formula, symmetry, system, method, remark, result, expt.
ordered Ga0.5Al0.5N, R3m, -, PET-OMAD-S (machine-learned potential), -, shear modulus (Hill average) 107.3 GPa; Young's modulus (Hill average) 270.5 GPa; elastic constant C11 361.5 GPa; elastic constant C12 116.8 GPa; elastic constant C13 85.98 GPa; elastic constant C33 391.9 GPa, -
PrFe2GaBi, I4mm, -, LDA, -, density 9.538 g/cm³; mean distance to the nearest neighbour 2.520 Å; lattice constant a 4.127 Å; lattice constant c 10.86 Å; mean distance from the Bi site to its 4 nearest neighbours 2.543 Å, -
ZrSb2, Fddd, "biaxial ε_∥ = -0.75%, (100) plane", PBE, -, computed band gap 0.00 eV, -
CaS3, Pmm2, P = 0.5 GPa, LAK, "doubtful: the k-mesh, or the interpolation on it, may be too coarse", volume 21.9 Å³/atom, -
GaAl5Sb3As3, Pm, +1% uniaxial strain along [001], PBEsol, -, longest distance from Ga to its first shell of neighbours 2.627 Å; mean transverse strain -0.213 %, -
Eu3FeO, Pm-3m, -, PBE, doubtful, density of states within about 0.2 eV of the Fermi level 2.763 states/eV per atom; spin polarisation near the Fermi level 21.87 %, -
SnPtS3Se, P3m1, "biaxial ε_∥ = -1.6%, (0001) plane", PBE+D3(BJ), -, lattice constant a 3.589 Å; lattice constant c 11.23 Å; density 6.480 g/cm³; mean distance to the nearest neighbour 2.497 Å; shortest distance from S to its first shell of neighbours 2.396 Å; longest distance from S to its first shell of neighbours 2.567 Å, -
ordered In0.5Ga0.5P0.75As0.25, Pm, -, PET-OMat-S (machine-learned potential), -, volume 24.4 Å³/atom, -
WVSe2Te2, -, "two-dimensional structure, uniaxially strained by +6% along a shortest lattice vector, transverse dimensions unchanged", PBEsol, -, "density of states within about 0.2 eV of the Fermi level 0.549 states/eV per atom; uniaxial stress, positive in tension 3.097 N/m", -
C15 ZrV2, Fd-3m, -, rVV10, doubtful: it includes the strain energy of another functional's geometry, formation energy 0.05 eV/atom, -
h-BN-type MgO, -, +0.75% uniaxial deformation along [0001], PBE, without LO-TO splitting, highest zone-center phonon frequency 518 cm-1, "unstrained MgO (rocksalt, Fm-3m): highest zone-centre phonon = 396 cm⁻¹ (single crystal, 300 K, infrared spectroscopic ellipsometry)"
fluorite-type CoSi2, Fm-3m, -, RPBE, -, volume 13.1 Å³/atom, volume = 12.87 Å³/atom (diffraction)
WCo2, I4/mmm, -, PBEsol, -, volume 12.0 Å³/atom, -
TiSe2, -, "two-dimensional structure, fixed HfSe2 cell", PBE, doubtful: the gap is so narrow that the bands may be crossed or inverted, computed smallest direct gap 0.191 eV, -
Ta2O5, Cm, +1.6% uniaxial strain along [001], SevenNet-0 (machine-learned potential), -, volume 13.3 Å³/atom, unstrained Ta2O5 (Pmmm): volume = 12.73 Å³/atom (diffraction)
ordered In0.75Ga0.25Te, P3m1, -, PBE+D3(BJ), -, volume 34.0 Å³/atom, -
HfRh3, Pm-3m, P = 15 GPa, PET-OMat-S (machine-learned potential), without LO-TO splitting, highest zone-center phonon frequency 234 cm-1, -
RuAl2, Fddd, -, PET-OMat-S (machine-learned potential), -, bulk modulus 164 GPa, -
W2TiVO8, Pmmm, "biaxial ε_∥ = -1.5%, (001) plane", PBE, doubtful, "density of states within about 0.4 eV of the Fermi level 0.577 states/eV per atom; energy relative to the unstrained cell 10.25 meV/atom; mean in-plane stress, positive in tension -10.17 GPa", -
InGaO3, R3c, -, r2SCAN+rVV10, doubtful: it includes the strain energy of another functional's geometry, formation energy -2.02 eV/atom, -
SrAl2B2O7, R32, on the lattice of BaAl2B2O7, r2SCAN+rVV10, -, mean electron effective mass 0.53 m_e, -
TiPdNi2Si4, Pm, -, PBEsol, -, shortest distance from Ni to its first shell of neighbours 2.332 Å; longest distance from Ni to its first shell of neighbours 2.964 Å, -
CaCl2, Fm-3m, "biaxial ε_∥ = +3%, (001) plane", PBEsol, -, "energy relative to the unstrained cell 13.49 meV/atom; mean in-plane stress, positive in tension 2.830 GPa", -
Al4PN3, Cm, -, optB88-vdW, -, lowest optical phonon at the zone centre (negative if imaginary) 149.3 cm⁻¹, -